Calculated properties

In4 Pt4 Y1 (P6_3/mmc)
functional: r2SCAN
ε2^inter(3 eV): 10
ε2^inter(5 eV): 8.3

LaSiP3 (P21/c)
functional: GW (G₀W₀@r2SCAN)
theoretical band gap: 1.42 eV

Fr3PuF7 (Cm)
functional: r2SCAN
me* (DOS): 23 m_0
effective conduction band density of states (300 K): 2.7e+21 cm^-3
CB1–CB2 separation within the CBM spin channel: 0.14 eV
separation between the spin-up and spin-down conduction band minima: 0.90 eV
valence-band hole effective mass: 31 m_0
hole density-of-states effective mass: 17 m_0

KPuCl6 (C2/m)
functional: r2SCAN+rVV10
occupied Cl 3p band center relative to the valence band maximum: -1.60 eV

C10H12MnO4P (P-1)
functional: r2SCAN+rVV10
net magnetic moment μ: 0.00 μB/atom

O1 Pb1 (Pmn2_1)
functional: r2SCAN+rVV10
distance between the nearest lead and oxygen atoms: 2.22 Å

Rh1 Y1 Zn11 (C2/m)
functional: r2SCAN
reflectivity at 450 nm: 54 %
reflectivity at 550 nm: 56 %
reflectivity at 633 nm: 64 %
reflectivity at 650 nm: 65 %

KVO2(IO3)2·H2O (P2_12_12_1)
functional: r2SCAN
11 component of the elastic stiffness tensor in Voigt notation: 31.0 GPa
12 component of the elastic stiffness tensor in Voigt notation: 22.8 GPa
13 component of the elastic stiffness tensor in Voigt notation: 16.4 GPa
22 component of the elastic stiffness tensor in Voigt notation: 48.4 GPa
23 component of the elastic stiffness tensor in Voigt notation: 14.2 GPa
33 component of the elastic stiffness tensor in Voigt notation: 48.7 GPa

C16H8S4Se4 (P-1)
functional: r2SCAN+rVV10
occupation n_3p per S atom: 3.9
occupied S 3p band center relative to the valence band maximum: -4.12 eV

SrBON (P21/c)
functional: r2SCAN
electron effective mass along a direction 2° from [10−1]: 0.49 m_0
electron effective mass along b: 0.67 m_0
effective electron mass at 22° to the a* axis: 0.97 m_0

O17 Rb4 Si4 U3 (C2/m)
functional: r2SCAN+U
occupation n_3p per Si atom: 0.9
occupied Si 3p band center relative to the valence band maximum: -6.27 eV
occupation n_2p per O atom: 4.9
occupied O 2p band center relative to the valence band maximum: -4.56 eV

C7H7IN2O3 (P-1)
functional: r2SCAN+rVV10
volume: 10.8 A^3/atom
experiment: volume 11.29 Å³/atom (120 K, diffraction)

N1 Ni2 Ru1 Zn1 (P4/mmm)
functional: r2SCAN
ε2^inter(3 eV): 8.1
ε2^inter(5 eV): 9.0

La2Ir2Al (Immm)
functional: r2SCAN
occupation n_5d per La atom: 2.1
EF-referenced center of mass of the occupied La 5d partial DOS: -2.63 eV
occupation n_4f per La atom: 0.2
EF-referenced center of mass of the occupied La 4f partial DOS: -2.06 eV
occupation n_5d per Ir atom: 8.1
EF-referenced center of mass of the occupied Ir 5d partial DOS: -2.63 eV

Zr7Co2Pt2 (Imm2)
functional: r2SCAN
distance between the nearest zirconium and cobalt atoms: 2.51 Å
distance between the nearest zirconium and platinum atoms: 2.73 Å

Ba1 Ga1 Y1 (P4/nmm)
functional: r2SCAN
E_form: -0.46 eV per atom